Calculated properties

| formula | symmetry | method | remark | result | observed |
|---|---|---|---|---|---|
| lacunar spinel GaMo₄S₈ | F4̄3m | B3LYP | - | lattice parameter a 9.923 Å | a = 9.74 Å (diffraction) |
| thallium tin sulfide (Tl₂SnS₃) | C2/m | LAK | - | lattice parameter a 23.843 Å; b 3.951 Å; c-axis lattice parameter 7.648 Å; unit cell parameter beta 93.33 degrees | - |
| HgCdSBr | Cmmm | r2SCAN | - | lattice parameter a 9.611 Å; b 16.883 Å | - |
| gallium tribromide (GaBr₃) | P2₁/c | optB86b-vdW | - | lattice parameter a 8.855 Å; b 5.536 Å; c-axis lattice parameter 10.922 Å; unit cell parameter beta 107.67 degrees | - |
| thulium zinc sulfide (Tm₂ZnS₄) | Pnma | LAK | - | lattice parameter a 13.417 Å; b 7.809 Å; c-axis lattice parameter 6.318 Å | a = 13.308, b = 7.769, c = 6.285 Å (diffraction, on the paper's own axes) |
| C15 YRh₂ | - | r2SCAN+D3 | - | lattice parameter a 7.463 Å | a = 7.498 Å (diffraction) |
| D022 tantalum trialuminide | - | BEEF-vdW | - | lattice parameter a 3.856 Å; c-axis lattice parameter 8.554 Å | a = 5.433 Å (D0_22 type, larger face-centred cell) |
| CsOH | Cmc21 | r2SCAN+D3 | - | lattice parameter a 4.306 Å; b 11.342 Å; c-axis lattice parameter 4.458 Å | - |
| orthorhombic alpha-copper(I) thiocyanate | - | PBEsol | - | lattice parameter a 6.519 Å; b 10.922 Å; c-axis lattice parameter 7.092 Å | a = 6.662, b = 10.994, c = 7.224 Å (diffraction, on the paper's own axes) |
| hcp erbium | - | PBE+D3 | - | lattice parameter a 3.534 Å; c-axis lattice parameter 5.483 Å | a = 3.559, c = 5.587 Å (hcp) |
| erbium monosilicide (ErSi) | Cmcm | AM05 | - | lattice parameter a 4.175 Å; b 10.325 Å; c-axis lattice parameter 3.763 Å | a = 4.19, b = 10.35, c = 3.78 Å (diffraction, on the paper's own axes) |
| C15 HfCo2 | Fd-3m | r2SCAN+D4 | - | lattice parameter a 6.877 Å | a = 6.896 Å (C15, 298 K) |
| gamma-CuTi-type ZrAg | - | revPBE+D3 | - | lattice parameter a 3.426 Å; c-axis lattice parameter 6.519 Å | a = 3.471, c = 6.603 Å (B11) |
| argyrodite Ag₈GeS₆ | - | BLYP | it relaxed far from the starting structure | lattice parameter a 15.706 Å; b 7.898 Å; c-axis lattice parameter 11.170 Å | a = 15.147, b = 7.47, c = 10.585 Å (298 K, powder XRD, on the paper's own axes) |
| rocksalt strontium oxide | Fm3̄m | r2SCAN | - | lattice parameter a 5.159 Å | a = 5.13 Å (NaCl type (B1)) |
| osmium diselenide (OsSe₂) | Pa3̄ | revTPSS | - | lattice parameter a 5.953 Å | a = 5.946 Å (pyrite type, X-ray diffraction) |
| O3-LiVO₂ | - | r2SCAN | - | lattice parameter a 2.891 Å; c-axis lattice parameter 14.573 Å | a = 2.83, c = 14.87 Å (O3) |
| Ba₆SbB₃S₁₂ | P2₁/c | MS2 | - | lattice parameter a 12.975 Å; b 21.166 Å; c-axis lattice parameter 8.449 Å; unit cell parameter beta 101.81 degrees | - |
| BaHgSe2 | Pmc21 | optB86b-vdW | - | lattice parameter a 4.379 Å; b 14.904 Å; c-axis lattice parameter 7.600 Å | a = 4.358, b = 14.881, c = 7.59 Å (153 K, diffraction, on the paper's own axes) |
| potassium gold tin sulfide (K₂Au₂SnS₄) | P1̄ | vdW-DF2 | - | lattice parameter a 7.495 Å; b 8.423 Å; c-axis lattice parameter 9.582 Å; α 71.53 degrees; unit cell parameter beta 82.71 degrees; interaxial angle gamma 68.87 degrees | - |
| Hf₂Au intermetallic | I4/mmm | MS2 | - | lattice parameter a 3.205 Å; c-axis lattice parameter 11.530 Å | a = 3.231, c = 11.606 Å (X-ray powder diffraction) |
| Zn₂MoO₄(TeO₃) | P2₁ | B3LYP | - | lattice parameter a 5.203 Å; b 8.809 Å; c-axis lattice parameter 7.421 Å; unit cell parameter beta 100.59 degrees | - |
| Li2EuGeS4 | I-42m | vdW-DF2 | - | lattice parameter a 6.619 Å; c-axis lattice parameter 8.089 Å | a = 6.545, c = 7.696 Å (tetragonal, 173 K) |
| Rb₂Zn₃(SeO₃)₄ | P2₁/c | optB88-vdW | - | lattice parameter a 14.317 Å; b 6.960 Å; c-axis lattice parameter 14.647 Å; unit cell parameter beta 93.69 degrees | - |